GaAlO3 [No. 148] (biaxially strained by +0.75% in the (0001) plane) was studied in PBE, where its computed band gap equals 3.60 eV. Experimentally, GaAlO3 (alloy, R-3c) has a band gap of 6.45 eV (film, XPS energy-loss onset).
Within SevenNet-l3i5 (machine-learned potential), TaGe2 [No. 139] (fixed WGe2 cell) is found to have a lowest optical phonon at the zone centre (negative if imaginary) of 135.2 cm⁻¹.
Within PBEsol, Ba3Ag2 [R-3] (+2% uniaxial strain along [11-20]) is found to have a volume of 39.3 Å³/atom.
GeSn4C [P3m1] was studied in PET-OMAD-S (machine-learned potential), where its elastic constant C44 equals 16.94 GPa, its Poisson's ratio (Hill average) equals 0.357, its Vickers hardness (empirical estimate) equals 2.591 GPa, its longitudinal speed of sound in a polycrystal equals 3.579 km/s, its transverse speed of sound in a polycrystal equals 1.687 km/s and its elastic Debye temperature equals 191.6 K.
Within LDA, NiSi2 [No. 225] is found to have a volume of 12.8 Å³/atom. When NiSi2 (Fm-3m) is measured, the volume is 13.17 Å³/atom (diffraction).
ordered PbS0.5Se0.5 [No. 156] was studied in PBEsol, where its elastic constant C44 equals 11.86 GPa.
TiMoAl [F-43m] was studied in PBEsol, where its density of states within about 0.2 eV of the Fermi level equals 1.406 states/eV per atom and its mean Fermi velocity equals 2.306 10⁵ m/s.
Within LDA, In2GaAs3 [I-4m2] is found to have an energy of formation of -0.23 eV/atom.
HfTaTi6Si8 [No. 25] was studied in SevenNet-l3i5 (machine-learned potential) (remark: without LO-TO splitting), where its top optical phonon equals 354 cm-1.
HfVNiSi2 [I-4m2] was studied in SevenNet-l3i5 (machine-learned potential) (remark: without LO-TO splitting), where its top optical phonon equals 527 cm-1.
Sc2GaAlO6 [No. 8] was studied in r²SCAN, where its volume equals 11.0 Å³/atom.
Within PBEsol, ordered Hf0.75Ti0.25O2 [No. 38] is found to have a volume of 10.5 Å³/atom.
FeCoGeSi [P21] (+1% biaxial strain in the (001) plane) was studied in PBE, where its longest distance from Si to its first shell of neighbours equals 2.877 Å and its strain normal to the (001) plane equals -0.814 %.
Within PBE+D3(BJ), ordered InSe0.5S0.5 [No. 164] (biaxially strained by +1% in the (0001) plane) is found to have a hole mass (harmonic mean over directions) of 0.147 m_e, an energy relative to the unstrained cell of 1.049 meV/atom and a mean in-plane stress, positive in tension of 0.792 GPa.
Within PET-OMat-S+D3(BJ) (machine-learned potential), wurtzite InN [P63mc] (+2.4% shear strain between [0001] and [1-100]) (remark: without LO-TO splitting) is found to have a top optical phonon of 554 cm-1. Experimentally, InN (F-43m) has a highest zone-centre phonon of 457 cm⁻¹ (film, Raman scattering).
ordered Ge0.375Si0.625 [No. 156] (-3% biaxial strain in (0001), no Poisson relaxation) was studied in PBE, where its energy relative to the unstrained cell equals 26.98 meV/atom and its mean in-plane stress, positive in tension equals -7.079 GPa.
Ga5NP3As [No. 44] was studied in GFN1-xTB (tight binding), where its bulk modulus equals 69 GPa.
ZrSi2O6 [No. 21] (-2% strain applied along the [010] axis) was studied in LDA, where its computed band gap equals 4.92 eV.
Within vdW-DF, MgZnSn2O6 [No. 6] is found to have a mean electron mass of 0.18 m_e.
Rb2TeBrF6 [Fm-3m] was studied in PBEsol, where its density of states within about 0.2 eV of the Fermi level equals 0.389 states/eV per atom.
AuNiPdSn [No. 156] (-3% biaxial strain in (11-20), no Poisson relaxation) was studied in PBEsol, where its mean distance to the nearest neighbour equals 2.461 Å, its shortest distance from Au to its first shell of neighbours equals 2.459 Å and its longest distance from Au to its first shell of neighbours equals 2.764 Å.
Within SevenNet-l3i5 (machine-learned potential), InGaO3 [Pm-3m] is found to have an energy of formation of -1.10 eV/atom.
FeCoB2 [No. 119] was studied in LDA, where its density of states within about 0.2 eV of the Fermi level equals 0.585 states/eV per atom, its spin polarisation near the Fermi level equals -42.80 % and its largest spin moment on one atom equals 1.391 μB.
A sheet of Sn3GeSe4 was studied in HSE06@PBE (remark: doubtful), where its ionization energy equals 4.88 eV.